DFT (PBEsol) run on YScTa2O8 [P2] finished: a = 4.961 angstrom, lattice parameter b = 5.651 angstrom, lattice parameter c = 5.178 angstrom, ρ = 7.149 g/cm³, average nearest-neighbor distance = 1.965 angstrom, lattice parameter β (conventional cell) = 93.41 deg
GFN1-xTB (tight binding) run on hcp Pd [P63/mmc], biaxially strained by -1% in the (10-10) plane finished: energy relative to the unstrained structure = 0.290 meV/atom, average in-plane normal stress (+ tensile, − compressive) = -0.215 GPa
DFT (PBEsol) run on In2AlP2As [I-4m2] finished: V/N = 24.4 Å³ per atom
SevenNet-0 (machine-learned potential) run on Ge5Si3 [Cm], uniaxial strain ε = -3% along [010] finished: V/N = 22.1 Å³ per atom
MACE-MPA-0 (machine-learned potential) run on LaIrSi3 [I4mm], -2.25% biaxial strain in the (110) plane finished: V/N = 17.9 Å³ per atom [lab value: unstrained LaIrSi3 (I4mm): volume 18.04 Å³/atom (diffraction)]
GFN1-xTB (tight binding) run on WS2, sheet, -1.5% uniaxial strain in its plane, at right angles to a shortest lattice vector finished: energy relative to the unstrained structure = 2.881 meV/atom, σ2D (uniaxial, tensile positive) = -2.074 N/m
DFT (PBE) run on V4CP2 [P-62m], uniaxial strain ε = -1.5% along [11-20] finished: V/N = 11.8 Å³ per atom
DFT (PBE) run on LaMnCo [Imma] finished: net spin moment = 1.05 μ_B/atom
DFT (PBE) run on α-CuInSe2 finished: V/N = 25.4 Å³ per atom [lab value: volume 24.30 Å³/atom (293 K, diffraction)]
DFT (PBEsol) run on Sr2HfZrO6 [Pmm2], under an applied pressure of 3 GPa finished: theoretical band gap Eg = 3.51 eV
DFT (PBEsol) run on SiGe2C [P-4m2], +1.5% [100] uniaxial strain, lateral dimensions fixed finished: lowest zone-centre optic mode frequency (negative when imaginary) = 118.9 1/cm
DFT (PBE) run on Fe8Co5Pd3 [Cmm2], biaxially strained by -3% in the (001) plane finished: a = 5.357 angstrom, lattice parameter b = 8.158 angstrom, lattice parameter c = 8.870 angstrom, ρ = 9.087 g/cm³, average nearest-neighbor distance = 2.440 angstrom, shortest Fe nearest-neighbour distance = 2.398 angstrom
DFT (PBE) run on SiO2 [P6222], +0.8% biaxial strain in the (10-10) plane finished: theoretical band gap Eg = 5.48 eV [lab value: unstrained SiO2 (amorphous, fused silica): band gap 9.0 eV (298 K)]
DFT (r2SCAN) run on MgGeSb2 [Pna21] finished: hole effective mass (harmonic mean over directions) = 0.164 mₑ
RPBE run on GeSb2SeTe3, sheet, +2.4% biaxial strain in its plane (remark: doubtful) finished: ionisation energy = 5.05 eV
WC run on VMoSe3Te, sheet finished: theoretical band gap Eg = 0.00 eV
PET-OMAD-S+D3(BJ) (machine-learned potential) run on K3As [P63/mmc] finished: formation enthalpy = -0.37 eV per atom [lab value: formation enthalpy -190 kJ/mol (298 K, thermochemical tables)]
DFT (PBEsol) run on Mn3Fe4Co [C2/m], +2% [100] uniaxial strain, lateral dimensions fixed (remark: doubtful) finished: net spin moment = 1.70 μ_B/atom
BLYP run on Sr2TiSnO6 [Pmm2] finished: V/N = 13.6 Å³ per atom
PW91 run on CuAu-ordered Ga2AsSb [P-4m2] finished: V/N = 27.3 Å³ per atom
MEAM (force field) run on Ti3Ni4 [R-3], +3.38% shear strain between [11-20] and [1-100] finished: energy relative to the unstrained structure = 2.326 meV/atom, τ_shear = 1.776 GPa
DFT (r2SCAN) run on HfZrTe2Se2, sheet, -0.8% biaxial strain in its plane (remark: doubtful) finished: WF = 4.88 eV
DFT (LDA) run on Mg2TiGeO6 [R3], biaxially strained by -1% in the (0001) plane finished: perpendicular strain ε⊥ along the (0001) normal = 0.728 %
DFT (PBEsol) run on RbAlPBr [Cc], biaxially strained by +1.5% in the (100) plane, cell otherwise fixed finished: average nearest-neighbor distance = 2.663 angstrom, shortest Rb nearest-neighbour distance = 3.535 angstrom, maximum first-shell Rb–neighbour separation r_max = 3.896 angstrom
DFT (PBEsol) run on Zr3CN2 [C2/m], ordered C2/m structure with 50% unlike-atom pairs finished: V/N = 12.1 Å³ per atom
DFT (PBEsol) run on NbCoAl2 [P4/mmm], strained +1.5% in shear between [110] and [001] finished: theoretical band gap Eg = 0.00 eV
DFT (LDA) run on MnZn3 [P4/mmm], biaxially strained by +0.8% in the (001) plane finished: DOS within ~0.4 eV of EF = 0.388 states/eV per atom, largest local magnetic moment (spin contribution) = 2.940 μ_B, energy relative to the unstrained structure = 0.758 meV/atom, average in-plane normal stress (+ tensile, − compressive) = 1.167 GPa [lab value: unstrained MnZn3 (α): ordered moment 2.5 μB (for Mn, neutron diffraction)]
DFT (PBEsol) run on InSb finished: G_VRH = 20.30 GPa, E_Hill = 52.62 GPa, C11 = 60.99 GPa, C12 = 33.98 GPa, C44 = 26.68 GPa, Poisson's ratio from the Hill-averaged bulk and shear moduli = 0.296 [lab value: shear modulus 22.1 GPa (isotropic average of measured elastic constants), Young's modulus 61.9 GPa (zincblende, isotropic polycrystal average), C11 67.2 GPa (ZnS type, single crystal, adiabatic), C12 36.7 GPa (single crystal, 298 K, adiabatic), C44 30.2 GPa (cubic ZnS structure), Poisson's ratio 0.298 (isotropic average of measured elastic constants)]
DFT (PBEsol) run on PbSi5C6 [P3m1], biaxially strained by -1.6% in the (10-10) plane finished: V/N = 11.2 Å³ per atom
DFT (PBEsol) run on BVC2 [P63mc] finished: a = 2.930 angstrom, lattice parameter c = 9.450 angstrom, ρ = 4.055 g/cm³, average nearest-neighbor distance = 1.728 angstrom
DFT (PBEsol) run on SnSiO4 [I41/a] finished: theoretical lowest direct bandgap = 2.089 eV
DFT (LDA) run on MgZnSe2 [R-3m] finished: lowest zone-centre optic mode frequency (negative when imaginary) = 72.08 1/cm